Compound	Symmetry	Case	Method	Remark	Ionization potential (IP) [eV]	expt.
CdHg$_4$SeTe$_4$ (100) surface	Imm2	film 9.1 angstroms in thickness	HSE06	-	5.48	-
MgN$_4$WZn$_2$ (100) surface	I-42m	film 4.7 angstroms in thickness	r2SCAN	-	5.52	-
Au$_2$KTe$_2$Tl (11-20) surface	P-3m1	film 7.0 angstroms in thickness	r2SCAN	-	4.67	-
Cu$_2$S$_3$Sn (010) surface	Fdd2	film 5.7 angstroms in thickness	PBEsol	-	4.88	Cu2S3Sn (Cc): ionisation energy = 5.18 eV (powder, photoemission yield spectroscopy)
AsBa$_3$Na$_3$Sb$_2$ (10-10) surface	P-62m	film 21.6 angstroms in thickness	HSE06	-	3.06	-
K$_2$Mg$_2$O$_7$Si$_2$ (10-10) surface	P-31m	film 8.8 angstroms in thickness	LDA	-	4.09	-
zinc-blende PoZn (110) surface	-	film 11.1 angstroms in thickness	r2SCAN	-	4.91	-
NaPSe$_3$ (100) surface	P-1	film 17.6 angstroms in thickness	SG4	-	5.42	-
BrGaS	Pmn2$_1$	2D form, 2L	HISS+SOC	-	7.80	-
RbKCaH₄	I4mm	(100) facet, 8.8 Å film	HSE06	-	4.70	-
S$_2$Se$_4$Sn$_2$V	Cm	2D form, 2L	HSE06+D3(BJ)	doubtful	6.10	-
Br$_3$NiRb (11-20) surface	P6$_3$/mmc	film 7.2 angstroms in thickness	HSE06	not the ground state	6.79	-